Simulation summary

Within DFT-PBEsol, InGa₃Al₂P₆ (Pmm2, orthorhombic) is found to have a lowest q = 0 optical phonon frequency ν_opt (minus sign if imaginary) of 62.53 cm^-1.

Within DFT-r2SCAN, YScCu₂Ga₂ (P3̄m1, trigonal) (at 6 GPa) (remark: without LO-TO splitting) is found to have a highest phonon wavenumber at q = 0 (without LO–TO splitting) of 263 cm^-1.

Ni₂CuAl (Pmmm, orthorhombic) was studied in TM, where its electronic DOS in a window of about ±0.2 eV centered on the Fermi energy equals 0.342 states/eV per atom and its mean carrier speed at the Fermi energy equals 5.451 10⁵ m/s.

Within TASK, CrGe₂ (P6₂22, hexagonal) is found to have a calculated electronic band gap of 0.4 eV.

Within DFT-PBEsol, RhIn₂ (Cmc2₁, orthorhombic) (+3% uniaxial strain along [001]) is found to have a volume of 22 A^3/atom.

Within r2SCAN+D3(BJ), CuAuS₄Cl₂ (C2, monoclinic) is found to have a volume of 23 A^3/atom.

SrCa₃O₄ (P4̄3m, cubic) was studied in MACE-MPA-0 (machine-learned potential), where its G_VRH equals 23.60 GPa, its polycrystalline Young's modulus (Hill) equals 63.47 GPa, its maximum phonon frequency at Γ (simulation cell) equals 416.2 cm^-1, its CaO–SrO mixing energy (F4̄3m endmembers as reference) equals 10.26 meV/atom, its Hill-averaged Poisson ratio equals 0.345 and its longitudinal sound velocity v_l (polycrystalline) equals 5.865 km s⁻¹.

Within DFT-HSE06, GaB₄As₃PSb (P1, triclinic) (-2.4% uniaxial strain along [100]) is found to have a calculated electronic band gap of 1.3 eV.

clausthalite (lead monoselenide) (-0.5% biaxial strain in the (110) plane) was studied in rVV10, where its energy difference ΔE with respect to the unstrained lattice equals 0.439 meV/atom and its mean in-plane stress (negative in compression) equals -0.466 GPa.

Ti₃Zn₂In (Cmmm, orthorhombic) was studied in SOGGA, where its calculated electronic band gap equals 0.0 eV.

SnReS₄ (Cm, monoclinic) was studied in DFT (LDA), where its ΔH_f equals -0.4 eV/atom.

VCrB₂ (Amm2, orthorhombic) (at 5 GPa) was studied in DFT (LDA), where its volume equals 8 A^3/atom.

Within DFT (LDA), Ca3ZnN2O (P4/mmm) is found to have an electron effective mass of 1.02 m₀.

Ta₃TiMo₂ (P4/mmm, tetragonal) was studied in MACE-MPA-0 (machine-learned potential), where its C44 equals 45.42 GPa, its Hill-averaged Poisson ratio equals 0.363, its longitudinal sound velocity v_l (polycrystalline) equals 4.720 km s⁻¹, its S-wave velocity of the polycrystalline material equals 2.189 km s⁻¹ and its Debye temperature from elastic constants equals 284.4 K.

Sc₂InGaN₄ (Amm2, orthorhombic) (-3.6% uniaxial strain along [100], other dimensions held) was studied in DFT-r2SCAN, where its energy difference ΔE with respect to the unstrained lattice equals 15.32 meV/atom and its tension-positive uniaxial stress equals -9.760 GPa.

TaRu₂Cu (I4̄m2, tetragonal) was studied in DFT-PBEsol, where its volume equals 14 A^3/atom.

Sr₂Sc₂O₅ (C2/m, monoclinic) was studied in r2SCAN+D3(BJ), where its electron effective mass equals 0.91 m₀.

Within DFT-PBEsol, Cd₂Mg₃S₂Te₃ (R3m, rhombohedral) (+2% biaxial strain in the (0001) plane, other dimensions held) is found to have a lowest q = 0 optical phonon frequency ν_opt (minus sign if imaginary) of 23.84 cm^-1.

Within DFT-PBEsol, Pd₂Au₂Sn (I4/mmm, tetragonal) is found to have a (ρλ)_c of 16.27 10⁻¹⁶ Ω m².

Pt₆ZnSb (Fm3̄m, cubic) was studied in DFT-r2SCAN, where its electronic DOS in a window of about ±0.2 eV centered on the Fermi energy equals 0.596 states/eV per atom.

Cd3Zn2Se2Te3 (R3m) (-0.75% biaxial strain in the (0001) plane) was studied in r2SCAN+D3(BJ), where its volume equals 29 A^3/atom.

Within DFT-PBEsol, cristobalite-type boron arsenate (+2.4% biaxial strain in the (110) plane) (remark: without LO-TO splitting) is found to have a highest phonon wavenumber at q = 0 (without LO–TO splitting) of 940 cm^-1.

K2NiF4-type dibarium stannate (-0.8% biaxial strain in the (001) plane) was studied in PET-OMat-S (machine-learned potential), where its volume equals 17 A^3/atom. As measured, unstrained Ba2SnO4 (I4/mmm) has a volume of 16.17 Å³/atom (diffraction).

Within DFT-PBEsol, CaAl₂Te₄ (I422, tetragonal) is found to have a hole effective mass m_h* harmonically averaged over directions of 0.273 m₀, a G_VRH of 16.31 GPa, a polycrystalline Young's modulus (Hill) of 41.58 GPa, a C11 of 38.66 GPa and a C12 of 26.41 GPa.

Within DFT-PBEsol, AgErS₂ (R3̄m, rhombohedral) (on the lattice of KErS2) is found to have a calculated electronic band gap of 0.0 eV.

Within SCAN, TaAu (P4/mmm, tetragonal) (3 + 3 superlattice) is found to have a ΔH_f of -0.2 eV/atom.

Ga₃BN₃As (P3m1, trigonal) was studied in DFT-r2SCAN, where its volume equals 13 A^3/atom.

Within DFT (LDA), LiMn₃S₄F₂ (P3̄m1, trigonal) (remark: doubtful: it includes the strain energy of another functional's geometry) is found to have a ΔH_f of -1.2 eV/atom.

SnSiGe₂ (Pmn2₁, orthorhombic) was studied in PET-OMat-S (machine-learned potential), where its ΔH_f equals 0.1 eV/atom.

MgZn₂Te₃ (P31m, trigonal) was studied in DFT-HSE06, where its calculated electronic band gap equals 2.2 eV.

Hf2Zr3NbN6 (P-6m2) was studied in PET-OMAD-S (machine-learned potential), where its volume equals 11 A^3/atom.

Within HISS, CaPdNiP₂ (F222, orthorhombic) is found to have a calculated electronic band gap of 0.0 eV.